Simulation summary

compound; symmetry; system; functional; remark; result; lab value
rhombohedral TaTi₅C₃; #146; -; GGA-PBEsol; -; atomic volume 13 Å3/atom; -
wurtzite Si₀.₅Ge₀.₅; -; -; r²SCAN; -; ΔE relative to the ZB phase 13.88 meV per atom; -
tetragonal Sc₅Co₄Ni; #123; +0.8% uniaxial strain parallel to [100]; rMS-RPBEl; -; net spin moment 0.1 μB/atom; -
tetragonal VZn₂Al; #123; -; HSE; -; "single-crystal elastic constant C13 73.26 GPa; single-crystal elastic constant C33 225.4 GPa; single-crystal elastic constant C44 97.49 GPa; ν (Hill average) 0.221; speed of sound (longitudinal, polycrystalline) 6.228 km s⁻¹; S-wave velocity of the polycrystalline material 3.727 km s⁻¹"; -
orthorhombic TaNb₂Cu₆In₃; #65; -; GGA-PBEsol; -; calculated energy gap 0.0 eV; -
monoclinic K₅AuI₄; #12; -; r²SCAN; without LO-TO splitting; ω_max(Γ) 125 1/cm; -
tetragonal Ag₂HgGeS₄; #121; -; vdW-DF; -; atomic volume 25 Å3/atom; -
orthorhombic AlInGaAsP₂; #20; -; DFT-LDA; -; E_form -0.4 eV/atom; -
CdHgSe2; Cm; +0.75% biaxial strain in the (001) plane; Stillinger-Weber (force field); -; frequency of the lowest Γ-point optical mode (negative values denote imaginary frequencies) 53.28 1/cm; -
orthorhombic Sc₃TiN₄; #65; -; MS1; -; E_form -1.9 eV/atom; -
rhombohedral Pt₃In₄; #166; -; HSE; -; electronic density of states near the Fermi level (within about 0.2 eV) 0.314 states/eV per atom; -
monoclinic MgZnHgO₃; #10; -1% uniaxial strain parallel to [001]; HSE; -; calculated energy gap 2.1 eV; -
tetragonal CoNi₂Ga; #123; -3% axial strain along [001] at fixed cross-section; r²SCAN; -; "⟨dNN⟩ 2.470 Å; d_min(Ni–first shell) 2.470 Å; longest Ni bond length in the first coordination shell 2.552 Å"; -
tetragonal LiIn₂SbS₂; #119; -; DFT-LDA; doubtful: it includes the strain energy of another functional's geometry; E_form -0.6 eV/atom; -
rhombohedral As₄Se₃; #166; at 1.5 gigapascals; r2SCAN+D3(BJ); -; "unit-cell parameter a 3.742 Å; lattice constant c 37.88 Å; mass density 5.819 g/cc; ⟨dNN⟩ 2.603 Å; d_min(Se–first shell) 2.603 Å; longest Se bond length in the first coordination shell 2.767 Å"; -
TaHfV2N4; Pmm2; -; r²SCAN; -; electron-phonon resistivity at 300 K 52 μΩ cm; -
monoclinic Ta₂PdAuAl₂; #12; -; EAM (force field); doubtful: it relaxed to a cell whose proportions differ from the given one's by over 8%; frequency of the lowest Γ-point optical mode (negative values denote imaginary frequencies) -60.88 1/cm; -
tetragonal WPt₂Cu; #123; -; HISS+SOC; -; calculated energy gap 0.0 eV; -
hexagonal YAu; #194; -; DFT-LDA; -; atomic volume 24 Å3/atom; YAu (Pm-3m): volume 22.54 Å³/atom (diffraction)
chalcopyrite CuInS₂; -; (100) plane strained biaxially by -3%, remaining dimensions unchanged; r²SCAN; -; "E(ε) − E(0) 20.32 meV per atom; mean in-plane stress σ∥ (positive = tensile) -5.484 GPa"; -
rhombohedral CaReF₆; #148; biaxial ε∥ = -1%, (11-20) plane; PET-OMat-S (machine-learned potential); without LO-TO splitting; ω_max(Γ) 632 1/cm; -
SnTe; R-3m; -; SCAN+rVV10; -; atomic volume 33 Å3/atom; SnTe (Fm-3m): volume 31.45 Å³/atom (diffraction)
trigonal Au₂In₂Sb; #164; -1.5% uniaxial strain parallel to [11-20]; r²SCAN; -; frequency of the lowest Γ-point optical mode (negative values denote imaginary frequencies) 47.04 1/cm; -
monoclinic As₄Se₄I₃Br; #8; -; r2SCAN+D3(BJ); -; average electron effective mass 0.25 m_e; -